Simulation summary

1. Rh$_2$AuAg (space group P2/m): MACE-MPA-0 (machine-learned potential) enthalpy of formation 0.20 eV/atom
2. α-quartz-type GaAsO4 (space group P3121), -0.8% uniaxial strain along [11-20]: PBEsol lattice parameter a 5.005 Å, unit-cell edge length c 11.51 Å, ρ$_{calc}$ 4.186 g/cc, average nearest-neighbour interatomic distance 1.728 Å, smallest first-neighbour distance of gallium 1.835 Å, largest Ga–ligand distance in the first coordination shell 1.844 Å; vs measured: unstrained GaAsO4 (P3121): a = 4.993, c = 11.366 Å (293 K, diffraction); unstrained GaAsO4 (hexagonal, P3121): density 4.2 g/cm³ (calculated from X-ray cell)
3. Cu$_3$GaN (space group Pm-3m), at 2.5 GPa: PBE density of states within about 0.2 eV of the Fermi energy 0.376 states/eV per atom
4. carborundum (space group Pmma): PBE volume per atom 11.0 A^3/atom; vs measured: SiC (R3m): volume 10.33 Å³/atom (diffraction)
5. WMoSe$_2$Te$_2$ (space group P3m1), +0.75% biaxial strain in the (0001) plane: r²SCAN+rVV10 lowest Γ-point phonon frequency excluding acoustic modes (imaginary reported as negative) 14.91 cm-1
6. aluminium oxide (space group R3m), at 7.5 GPa: PBE+D3(BJ) (remark: doubtful: it includes the strain energy of another functional's geometry) enthalpy with the C2/m phase taken as zero 60.98 meV/atom
7. TaNbMoSi₆ (space group P2), [001] axis strained uniaxially by +2%: PET-MAD-S 1.6 (machine-learned potential) strain energy E$_s$ 5.562 meV/atom, uniaxial stress (+ tensile, − compressive) 6.307 GPa
8. Pd2Ge (space group P63/mmc): PBE lattice parameter a 4.320 Å, unit-cell edge length c 5.694 Å, ρ$_{calc}$ 10.30 g/cc, average nearest-neighbour interatomic distance 2.612 Å, smallest first-neighbour distance of palladium 2.494 Å, largest Pd–ligand distance in the first coordination shell 2.872 Å; vs measured: Pd2Ge (Fe2P type, P-62m): density 10.69 g/cm³ (X-ray density)
9. tetragonal SiS2 (space group I-42d), on the lattice of GeS2: GW (G0W0 from PBE) calculated direct band gap 4.709 eV
10. La4Y2O9 (space group C2/m), -2.25% biaxial strain in the (001) plane: r2SCAN lattice parameter a 13.42 Å, b lattice parameter 3.761 Å, unit-cell edge length c 9.019 Å, ρ$_{calc}$ 6.525 g/cc, average nearest-neighbour interatomic distance 2.319 Å, smallest first-neighbour distance of lanthanum 2.329 Å
11. InSc$_3$Al$_2$N$_6$ (space group P3m1): PBE electron effective mass m* 0.30 mₑ
12. CuInCl$_4$ (space group R-3m): PBEsol (remark: doubtful) direction-averaged hole mass m$_h$ (harmonic mean) 3.055 mₑ
13. ordered ZnSe$_{0.2}$Te$_{0.8}$ (space group R3m): PBEsol electron effective mass m* 0.10 mₑ
14. delta-MoN (space group P63mc), +2.25% uniaxial strain along [0001]: LDA density of states within about 0.4 eV of the Fermi energy 0.436 states/eV per atom
15. Tl3AsS3 (space group R3m): PBEsol volume per atom 25.7 A^3/atom; vs measured: volume 26.41 Å³/atom (diffraction)
16. Cs$_2$LiInCl$_6$ (space group P4/mmm): PBEsol elastic stiffness c33 22.46 GPa, elastic stiffness c44 10.84 GPa